DFT results

## MgRuBi in P4/nmm
r2SCAN results
minimum Mg–Ru interatomic distance: 2.73 Å
minimum Ru–Bi interatomic distance: 2.78 Å

## Nb2MoIr in P4/mmm
r2SCAN results
Im ε_inter at ħω = 3 eV: 21
Im ε_inter at ħω = 5 eV: 17

## gamma-magnesium silver antimonide
r2SCAN + spin-orbit coupling results
depth of the split-off band below the valence-band maximum: 0.49 eV
spin-orbit-induced spin splitting in the valence band: 0.00 meV
conduction-band spin splitting: 0.00 meV

## RbBiCl4 in C2/c
r2SCAN+rVV10 results
effective hole mass 2° away from the [10−1] direction: 1.9 m_0
effective hole mass 7° away from the [101] direction: 2.5 m_0
b-axis hole effective mass: 4.7 m_0

## CaTiO3 (calcium titanate) in Imma
r2SCAN results
pressure coefficient of the band gap dE_g/dP: 14.3 meV/GPa
computed V(dE_g/dV): -2.75 eV
computed logarithmic volume derivative of the minimum direct bandgap: -2.92 eV
inverse volume compressibility: 192 GPa
experiment: CaTiO3 (Pnma): bulk modulus 171 GPa (high-pressure diffraction)

## BaSrZrNbO6 in F-43m
r2SCAN results
real relative permittivity (n² − k²) at 633 nm: 1.6
imaginary dielectric function ε2(633 nm): 0.16

## Cs2RbHg2Br7 in I4/mmm
r2SCAN results
r2SCAN Eg w/o SOC: 0.29 eV

## Y5In3S in P63/mcm
r2SCAN results
V/N: 26.8 Å^3/atom

## CaTiBi3 in Pbcm
r2SCAN+rVV10 results
magnetization M: 0.00 μB per atom

## BaAuAmSe3 in Cmcm
r2SCAN+rVV10 results
abs(m_spin) on Am (SOC): 5.82 Bohr magnetons
total spin magnetization with SOC: 5.85 μB per formula unit

## Ba2Pd6As3 in P-62m
r2SCAN results
Ba 5p orbital occupancy per atom: 6.0
band center ε_5p − EF of occupied Ba states: -13.14 eV
Pd 4d orbital occupancy per atom: 9.4
band center ε_4d − EF of occupied Pd states: -2.78 eV
As 4s orbital occupancy per atom: 1.7
band center ε_4s − EF of occupied As states: -11.26 eV

## ordered MgSe0.8S0.2 in Immm
r2SCAN results
CBM effective mass: 0.32 m_0

## Sr2SnGe2 in P4/mbm
r2SCAN results
density of states at the Fermi energy: 0.43 per eV per atom

## Ba2BiInSe5 in Cmc21
r2SCAN+rVV10 results
electron effective mass me* along the a direction: 0.16 m_0
electron effective mass along the c axis: 0.28 m_0
electron effective mass along the b axis: 0.50 m_0

## Ca2Pt2Cu in C2/c
r2SCAN results
minimum Pt–Cu interatomic distance: 2.54 Å
minimum Ca–Pt interatomic distance: 2.96 Å

## PtZn8Ga2 in C2/m
r2SCAN results
Zn–Zn nearest-neighbor distance: 2.53 Å
minimum Pt–Zn interatomic distance: 2.54 Å
minimum Zn–Ga interatomic distance: 2.60 Å

## Mg6Ga5Bi in Cmmm
r2SCAN results
Drude plasma frequency: 8.08 eV
root mean square (RMS) electron velocity on the Fermi surface: 11.8 ×10⁵ m/s
ρλ: 9.37 ×10⁻¹⁶ Ω m²
lowest plasma frequency ωp: 7.09 eV
largest intraband plasma frequency: 8.64 eV
ρλ along the most favorable axis: 8.53 ×10⁻¹⁶ Ω m²

## Li3NiCr3S8 in R-3m
HSE06 results
computed band-gap energy: 0.80 eV

## Sr2PdAu4Ge3 in P-4m2
r2SCAN results
electronic density of states N(EF) with SO coupling: 0.43 per eV per atom

## Ba4NiRh2Zn in P-6m2
r2SCAN+rVV10 results
average atomic basin volume of barium from Bader analysis: 45.0 Å³
average atomic basin volume of nickel from Bader analysis: 20.1 Å³
average atomic basin volume of rhodium from Bader analysis: 28.2 Å³
average atomic basin volume of zinc from Bader analysis: 19.8 Å³

## EuZnSn in Pnma
r2SCAN results
elastic modulus c44: 44.8 GPa
elastic modulus c55: 42.4 GPa
elastic modulus c66: 40.4 GPa

## Sc2Au3Ga5 in Cmc21
r2SCAN results
average atomic basin volume of scandium from Bader analysis: 11.9 Å³
average atomic basin volume of gold from Bader analysis: 25.0 Å³
average atomic basin volume of gallium from Bader analysis: 15.9 Å³

## ordered GeI0.5Cl1.5 in C2/m
r2SCAN+rVV10 results
EFG Vzz (I): -33.9 ×10²¹ V/m²
I-site field-gradient asymmetry parameter: 0.03
I NQCC (absolute value): 564 MHz
highest nuclear quadrupole resonance frequency of iodine: 169 MHz

## C18H14N2O in C2/c
r2SCAN+rVV10 results
electron density-of-states effective mass: 8.3 m_0
Nc at 300 K: 6e+20 cm^-3
energy separation between the two lowest conduction bands: 0.00 eV
hole effective mass mp*: 13 m_0
m*_DOS,h: 9.0 m_0
effective DOS Nv (T = 300 K): 6.8e+20 cm^-3